Simulation summary

FePt5 [P-62m] was studied in r2SCAN+rVV10, where its volume equals 14.8 Å³ per atom.
Within PET-OMAD-S (machine-learned potential), B19 TiPt is found to have a volume of 15.1 Å³ per atom. In the lab, TiPt (Pm-3m) shows a volume of 16.26 Å³/atom (diffraction).
Cd3HgS2Te2 [P3m1] was studied in HSE06, where its volume equals 30.3 Å³ per atom.
Within EAM (force field), Ta5Mo4Ni [P4/mmm, no. 123] is found to have a volume of 16.3 Å³ per atom.
Ti5W [Cmmm, no. 65] was studied in HSE06, where its volume equals 17.0 Å³ per atom.
MoPt2SeS4Te [P1, no. 1] was studied in rev-vdW-DF2, where its volume equals 21.2 Å³ per atom.
Within r2SCAN, Y9Al3S2O [P-3m1, no. 164] is found to have a volume of 24.8 Å³ per atom.
Within r2SCAN-L, Zn4Se2STe [I-42m, no. 121] is found to have a volume of 23.3 Å³ per atom.
Within PBEsol, V3CrAl5 [Imm2, no. 44] is found to have a volume of 13.9 Å³ per atom.
TaNbRu [Fmm2, no. 42] was studied in MACE-MPA-0 (machine-learned potential), where its volume equals 16.6 Å³ per atom.
YBO2Se [Cmc2_1, no. 36] was studied in HSE06, where its volume equals 19.4 Å³ per atom.
Within r2SCAN, TaNb2VN4 [P3m1, no. 156] is found to have a volume of 10.3 Å³ per atom.
Ba2SrAg3O6 [C2/m, no. 12] was studied in PBEsol (remark: doubtful: it relaxed to a cell whose proportions differ from the given one's by over 8%), where its volume equals 15.7 Å³ per atom.
In3AlGa2P6 [Cm, no. 8] was studied in r2SCAN, where its volume equals 22.9 Å³ per atom.
Sr2PtAuAl12 [I4/mmm] was studied in PET-MAD-S 1.6 (machine-learned potential), where its volume equals 20.2 Å³ per atom.
Hf5N4 [I4/m] was studied in r2SCAN, where its volume equals 12.8 Å³ per atom.